Co1 Ge1 Ni1 Si1 (110) surface (Pmm2, No. 25), d_slab = 6.7 Å by DFT-PBEsol → E_vac − EF 4.8 eV
Ba4Sr (I4/m), (100) surface, 16.2 Å film by DFT-PBEsol → E_vac − EF 2.4 eV
NbS2, neutral Nb vacancy in a sheet, 36-atom cell by DFT (LDA) → E_vac − EF 6.3 eV
Mo1 N1 Ti1 (110) surface (I4₁md, No. 109), d_slab = 7.4 Å by DFT-PBEsol → E_vac − EF 3.6 eV
fcc Al (110) surface, d_slab = 5.7 Å by DFT-PBEsol → E_vac − EF 4.1 eV; vs measured: work function 4.28 eV (fcc, (110) face)
L10 NiZn (P4/mmm), (110) surface, 5.8 Å film by DFT-PBE → E_vac − EF 4.5 eV
Ta3Se4S2, sheet by DFT-PBEsol → E_vac − EF 4.8 eV
Al2 Co1 Ir1, slab model of the (110) surface, thickness of about 8 Å, with substitution of the outermost Al by Ni by DFT (r2SCAN) (remark: doubtful) → E_vac − EF 4.9 eV
Se1 Sn1, slab model of the (110) surface, film thickness ~11 Å by DFT (LDA) (remark: doubtful: the k-mesh, or the interpolation on it, may be too coarse) → E_vac − EF 4.3 eV
Nb1 Te4 W1 (Cm, No. 8), two-dimensional crystal, 1 monolayer by DFT (r2SCAN) → E_vac − EF 5.0 eV
bcc Cr (111) surface, d_slab = 8.9 Å by DFT-PBEsol → E_vac − EF 4.3 eV; vs measured: Cr (Im-3m): work function 4.5 eV (approximate)
Au1 Pd1, slab model of the (112̄0) surface, ~8 Å slab cut parallel to the {110} planes of the cubic parent structure by DFT (r2SCAN) → E_vac − EF 5.0 eV
Cu1 Ni1 Zn2 (110) surface (Pmmm, No. 47), d_slab = 8.3 Å by DFT-PBEsol → E_vac − EF 4.8 eV
S4 Ta1 W1, two-dimensional crystal by LDA+SOC → E_vac − EF 6.1 eV
rutile VO₂ (100) surface, d_slab = 4.6 Å by DFT-PBE → E_vac − EF 5.5 eV; vs measured: VO2 (P21/c): work function 4.81 eV
Hf2 S6 Sn1, V(S)[0] center (next to 3 Hf) in a sheet, 27-atom simulation cell by DFT-PBEsol (remark: doubtful) → E_vac − EF 5.2 eV
Al5 Mo1 (101̄0) surface (P6₃22, No. 182), d_slab = 12.7 Å by DFT-PBEsol → E_vac − EF 4.1 eV
Ca2 Cu1 O3 (001) surface (Immm, No. 71), d_slab = 6.0 Å by DFT (LDA) → E_vac − EF 2.7 eV
La1 Lu1 Te6 (Amm2, No. 38), two-dimensional crystal, 1 monolayer by PBE+D3(BJ) (remark: doubtful) → E_vac − EF 4.9 eV
Bi1 In1 Ni2 (100) surface (Pmn2₁, No. 31), d_slab = 6.1 Å by DFT-PBE → E_vac − EF 4.3 eV
Ag2 Al1 Cu1 (010) surface (Cm, No. 8), d_slab = 7.4 Å by DFT-PBEsol → E_vac − EF 4.4 eV
IrPtGeSi (Pmn21), (100) surface, 7.2 Å film by DFT (r2SCAN) → E_vac − EF 4.9 eV
Ni1 Pd1 Si2 (001) surface (P2₁/m, No. 11), d_slab = 5.8 Å by DFT-PBE → E_vac − EF 4.6 eV
Nb1 Se2 (P6₃/mmc, No. 194), two-dimensional crystal, 1 monolayer by rev-vdW-DF2 → E_vac − EF 5.7 eV; vs measured: Nb1 Se2 (P63/mmc): work function 5.9 eV